Computed values

According to r2SCAN, Ra₂BaI₃F₃ (P4/nmm, tetragonal) has a static dielectric constant ε0 of 9.1.
According to r2SCAN+rVV10, Ba₃Hg₂O₅ (P3̄m1, trigonal) has a static dielectric constant ε0 of 11.9.
At the r2SCAN level, KI₅O₁₂ (C2, monoclinic) shows a static dielectric constant ε0 of 19.6.
When NaTaO3 (Pnma) is measured, the static permittivity is 113.8 (polycrystal, microwave measurement at 3.52 GHz). According to r2SCAN, sodium tantalum oxide (R3̄, rhombohedral) has a static dielectric constant ε0 of 11.9.
According to r2SCAN, La3AgGeSe7 (P63) has a static dielectric constant ε0 of 16.2.
At the r2SCAN+rVV10 level, indium oxybromide (Pmmn, orthorhombic) shows a static dielectric constant ε0 of 7.7.
According to r2SCAN+rVV10, Rb₃BAs₂ (C2/c, monoclinic) has a static dielectric constant ε0 of 7.8.
At the r2SCAN level, NaLiZnS₂ (P3m1, trigonal) shows a static dielectric constant ε0 of 8.9.
At the r2SCAN level, Sr₄As₂O (I4/mmm, tetragonal) shows a static dielectric constant ε0 of 36.2.
According to r2SCAN, Rb₂Te₃ (Pnma, orthorhombic) has a static dielectric constant ε0 of 11.1.
According to r2SCAN+rVV10, Sn2SeBr2 (R-3m) has a static dielectric constant ε0 of 203.8.
At the r2SCAN+rVV10 level, KCuSe (P6₃/mmc, hexagonal) shows a static dielectric constant ε0 of 9.1.
At the r2SCAN+rVV10 level, ZnIBr₂Cl (C2/c, monoclinic) shows a static dielectric constant ε0 of 7.2.
According to r2SCAN, ZnHfF6 (R-3) has a static dielectric constant ε0 of 7.0.
According to HSE06, Na₂B₂O₃(OH)₂ (P2/c, monoclinic) has a static dielectric constant ε0 of 6.4.
According to r2SCAN, CaBe₂N₂ (I4/mcm, tetragonal) has a static dielectric constant ε0 of 14.0.